Simulation summary

With BEEF-vdW, we obtain for ZrIrAuZn (I-4m2, no. 119) a volume per atom of 17.0 Å³/atom.
Calculations on tungsten phosphide (P-6m2, no. 187) with DFT-PBEsol yield a volume per atom of 14.3 Å³/atom. Experimentally, WP (Pnma) has a volume of 14.39 Å³/atom (diffraction).